Computed values

BaZnGeSe4 [#40]
functional: HSE06
theoretical minimum direct band gap: 2.63 eV
theoretical energy gap including spin-orbit interaction: 2.29 eV
expt.: band gap 2.46 eV (powder)

BaSrDySbO6 [#216]
functional: HSE06
remark: 4f levels left out
theoretical energy band gap: 5.5 eV

KCuO [#139]
functional: r2SCAN
static dielectric constant: 6

In4As3Te [#121]
functional: the Boltzmann equation for a metal (on r²SCAN's electron-phonon coupling, with PBEsol's spin-orbit correction)
electron MFP at 300 K (r²SCAN, incl. SOC correction if any): 7.4 nm
ρph(300 K) from r2SCAN with any SOC correction: 41.94 μΩ·cm
ρ(300 K) for 8 nm × 8 nm wire (r2SCAN, SOC-corrected where applicable): 72.2 μΩ·cm
r2SCAN Drude scattering time τ of electrons at 300 K, including any SOC correction: 9.5 fs
ratio of the largest to the smallest principal resistivity: 1.27
lowest principal resistivity ρ_min at 300 K (phonon scattering only): 38.99 μΩ·cm

Pd6Ag3Te [#11]
functional: r2SCAN
shear modulus: 37 GPa
Young's modulus of elasticity: 101 GPa

TiMo3 [#71], (015) face
functional: r2SCAN
surface energy: 3.1 J m⁻²

RbTiTaO5 [#62]
functional: G0W0 from r²SCAN, with spin-orbit coupling where it matters, averaged at 300 K, over all directions
avg. mh* at the G0W0 level: 6.14 m_e

Mg2ZnO3 [#164]
functional: r2SCAN
E_f: -2.5 eV/atom